Crystal; Symmetry; System; Functional; Remark; Result; lab value
CuAl3In2Se8; P-4; -; HSE06; -; "strong-absorption onset (α = 10 μm⁻¹) 3.281 eV; R(589 nm) 21.12 %; index of refraction at 589 nm 2.696; imaginary part of the refractive index at 589 nm 0.112; index of refraction at 193 nm 2.549; imaginary part of the refractive index at 193 nm 1.635"; -
triclinic C2H6N10O2; #2; -; rVV10; without LO-TO splitting; ω_max(Γ) 2903 cm⁻¹; -
rhombohedral CdFeC2O6; #148; -; r2SCAN+rVV10; -; largest local magnetic moment (spin contribution) 3.589 μB; -
cubic calcium dihydride; #225; +1% (001) biaxial strain; mBEEF; -; "strain energy 1.196 meV per atom; average in-plane stress (σxx + σyy)/2 (tensile > 0) 1.098 GPa"; -
rhombohedral tin telluride Sn2Te3; #166; -; rev-vdW-DF2; -; average DOS within approximately ±0.2 eV of the Fermi level 0.546 states/eV per atom; -
monoclinic BaSP2O8; #12; -; MACE-MPA-0 (machine-learned potential); -; lowest zone-centre optic mode frequency (negative when imaginary) -389.9 cm⁻¹; -
Bi3SbV4O16; P2; -1.6% biaxial strain in the (100) plane; r2SCAN; -; atomic volume 13.0 Å3/atom; -
tetragonal bismuth iron oxide; -; ε_[100] = +3%, uniaxial; rev-vdW-DF2; -; atomic volume 13.2 Å3/atom; unstrained BiFeO3 (R3c): volume 12.40 Å³/atom (10 K, diffraction)
B20 chromium monogermanide; -; spin arrangement: tetrahedral; PBEsol; -; calculated VBM–CBM gap 0.00 eV; -
rhombohedral palladium gold tin antimonide Pd3AuSn2Sb6; #148; -; MACE-MPA-0 (machine-learned potential); -; formation energy -0.27 eV atom⁻¹; -
monoclinic HfZrV2C2N2; #12; -; PBEsol; doubtful; atomic volume 10.4 Å3/atom; -
TiAs2O6F2; P-3m1; -; rev-vdW-DF2; doubtful; CBM effective mass 0.82 mₑ; -